How well do first-principles methods describe natrotantite (Na2Ta4O11)?

### Lattice constant c
| source | value | notes |
|---|---|---|
| SCAN | 36.55 Å | calculated |
| GGA-PBE | 36.99 Å | calculated |
| MS2 | 36.67 Å | calculated |
| revPBE | 37.13 Å | calculated |
| rVV10 | 37.08 Å | calculated |
| DFT-LDA | 36.5 Å | calculated |
| r2SCAN meta-GGA | 36.7 Å | calculated |
| r2SCANh | 36.6 Å | calculated |
| revTPSS | 36.88 Å | calculated |
| GGA-PBEsol | 36.74 Å | calculated |
| HSE06 hybrid DFT | 36.63 Å | calculated |
| rev-vdW-DF2 | 36.86 Å | calculated |
| r2SCAN+D4 | 36.62 Å | calculated |
| PBE0 | 36.67 Å | calculated |
| lab | 36.56 Å | 293 K, diffraction |

### Band gap
| source | value | notes |
|---|---|---|
| BEEF-vdW | 3.55 eV | calculated |
| DFT-LDA | 3.57 eV | calculated |
| PBEsol-1/2, on the r2SCAN structure | 5.37 eV | calculated |
| r2SCAN meta-GGA | 4.01 eV | calculated |
| HSE06 hybrid DFT | 5.05 eV | calculated |
| DD-RSH-CAM with spin-orbit coupling, on the r2SCAN structure | 6.07 eV | calculated |
| GGA-PBEsol | 3.50 eV | calculated |
| G0W0@r2SCAN, on the r2SCAN structure | 5.39 eV | calculated |
| evGW0, on the r2SCAN structure | 5.62 eV | calculated |
| vdW-DF2 | 3.37 eV | calculated |
| GGA-PBE | 3.51 eV | calculated |
| r2SCAN with spin-orbit coupling, on the r2SCAN structure | 3.87 eV | calculated |
| PBE0 | 5.82 eV | calculated |
| HSEsol | 5.07 eV | calculated |
| lab | 4.3 eV | powder |
| lab | 4.1 eV | powder, UV-vis diffuse reflectance |

### Lattice constant a
| source | value | notes |
|---|---|---|
| DFT-LDA | 6.142 Å | calculated |
| HSE06 hybrid DFT | 6.197 Å | calculated |
| r2SCAN+rVV10 | 6.193 Å | calculated |
| r2SCAN meta-GGA | 6.212 Å | calculated |
| SCAN | 6.194 Å | calculated |
| r2SCAN+D3 | 6.194 Å | calculated |
| optB88-vdW | 6.244 Å | calculated |
| optB86b-vdW | 6.224 Å | calculated |
| PBE0 | 6.205 Å | calculated |
| BLYP | 6.332 Å | calculated |
| revPBE+D3 | 6.229 Å | calculated |
| GGA-PBEsol | 6.198 Å | calculated |
| GGA-PBE | 6.267 Å | calculated |
| HSEsol | 6.162 Å | calculated |
| lab | 6.209 Å | diffraction |
| lab | 6.209 Å | natrotantite |
| lab | 6.198 Å | 293 K, diffraction |
| lab | 6.208 Å | hexagonal |

### Volume
| source | value | notes |
|---|---|---|
| r2SCAN0 | 11.82 Å³/atom | calculated |
| rev-vdW-DF2 | 12.14 Å³/atom | calculated |
| r2SCAN meta-GGA | 12.02 Å³/atom | calculated |
| revPBE+D3 | 12.11 Å³/atom | calculated |
| revTPSS | 12.14 Å³/atom | calculated |
| HSE06 hybrid DFT | 11.94 Å³/atom | calculated |
| GGA-PBEsol | 12 Å³/atom | calculated |
| RPBE | 12.59 Å³/atom | calculated |
| DFT-LDA | 11.69 Å³/atom | calculated |
| PBE+D3 | 12.11 Å³/atom | calculated |
| GGA-PBE | 12.33 Å³/atom | calculated |
| BLYP | 12.67 Å³/atom | calculated |
| PBE0 | 11.99 Å³/atom | calculated |
| SCAN | 11.91 Å³/atom | calculated |
| lab | 11.99 Å³/atom | diffraction |
| lab | 11.92 Å³/atom | 293 K, diffraction |

### Direct gap
| source | value | notes |
|---|---|---|
| rev-vdW-DF2 | 3.62 eV | calculated |
| GGA-PBEsol | 3.64 eV | calculated |
| r2SCAN meta-GGA | 4.13 eV | calculated |
| r2SCAN, corrected for spin-orbit coupling | 4.06 eV | calculated |
| GGA-PBE | 3.61 eV | calculated |
| evGW0, on the r2SCAN structure | 5.74 eV | calculated |
| AM05 | 3.65 eV | calculated |
| RPBE | 3.58 eV | calculated |
| HSE06+D3 | 5.26 eV | calculated |
| r2SCAN0, on the r2SCAN structure | 6.25 eV | calculated |
| BLYP | 3.53 eV | calculated |
| DFT-LDA | 3.68 eV | calculated |
| revTPSS | 3.74 eV | calculated |
| HSE06 hybrid DFT | 5.18 eV | calculated |
| lab | 4.5 eV | smallest direct gap, powder, UV-vis diffuse reflectance |

### Density
| source | value | notes |
|---|---|---|
| r2SCAN meta-GGA | 7.69 g/cm³ | calculated |
| r2SCANh | 7.74 g/cm³ | calculated |
| r2SCAN+U | 7.69 g/cm³ | calculated |
| lab | 7.706 g/cm³ | natrotantite, calculated from X-ray cell |